Calculated properties

We ran PW91 on Si4 Ti3 W1 (Pmmm) and found that its computed band gap is 0.00 eV.

We ran HSE06@PBE on a sheet of SnGeSeTe (remark: doubtful) and found that its electron affinity is 3.27 eV.

We ran HSE06 on BaCaLuAsO6 (P4/nmm) and found that its computed band gap is 4.87 eV.

We ran vdW-DF2 on Fe4Pd (I4/mmm) and found that its density of states within about 0.2 eV of the Fermi level is 0.906 states/eV per atom, its spin polarisation near the Fermi level is -71.15 % and its largest spin moment on one atom is 2.834 μB.

We ran LDA on Pd1 Si4 Ta1 Ti2 (Pmmm) (pressure: 20 GPa) and found that its density of states within about 0.2 eV of the Fermi level is 0.600 states/eV per atom.

We ran PBE+D3(BJ) on WSSe (P-6m2) (+1.6% biaxial strain in the (0001) plane) and found that its volume is 19.0 Å³/atom.

When Fe1 Te2 Zr6 (P-62m) is calculated with GGA-PBE, the volume is 21.3 Å³/atom.

When a 2D sheet of ordered Sn0.5Ge0.5Se2 is calculated with HSE06@PBE, the computed smallest direct gap is 0.894 eV.

We ran AM05 on In2 O1 (Pn-3m) and found that its density of states within about 0.2 eV of the Fermi level is 0.546 states/eV per atom, its elastic constant C11 is 69.09 GPa, its elastic constant C12 is 45.40 GPa and its elastic constant C44 is -10.03 GPa.

When Ba2 Hf1 O6 Zr1 (Fm-3m) (ε_[110] = +1.5%, uniaxial) is calculated with GGA-PBE, the energy relative to the unstrained cell is 2.304 meV/atom and the uniaxial stress, positive in tension is 3.435 GPa.

When Mn1 Se1 (Cmc21) is calculated with GGA-PBEsol, the density is 4.817 g/cm³, the mean distance to the nearest neighbour is 2.457 Å, the lattice constant a is 4.053 Å, the lattice constant b is 6.834 Å, the lattice constant c is 6.666 Å and the mean distance from the Se site to its 4 nearest neighbours is 2.466 Å. When Mn1 Se1 (Fm-3m) is measured, the density is 5.55 g/cm³ (288 K).

We ran MEAM (force field) on Al1 N1 (Pa-3) and found that its volume is 10.6 Å³/atom. As measured, Al1 N1 (P63mc) has a volume of 10.43 Å³/atom (diffraction).

We ran GGA-PBE on BiCrO3 (R32) (-3% uniaxial strain along [0001]) and found that its computed band gap is 0.36 eV. Measurements on unstrained BiCrO3 (C2/c) find a band gap of 2.7 eV (approximate value).

We ran PET-OMat-S (machine-learned potential) on ordered In0.5Ga0.5N (P3m1) ((0001) in-plane biaxial strain of +2%, no out-of-plane cell relaxation) and found that its lowest optical phonon at the zone centre (negative if imaginary) is 111.4 cm⁻¹.

We ran GW (G0W0 from LDA) on rock-salt AgBr (Fm-3m) and found that its computed band gap is 1.97 eV. In the lab, AgBr (Fm-3m) shows a band gap of 2.7 eV (indirect).

When Ca2ZrTiO6 (I4/m) is calculated with GGA-PBEsol, the volume is 12.0 Å³/atom.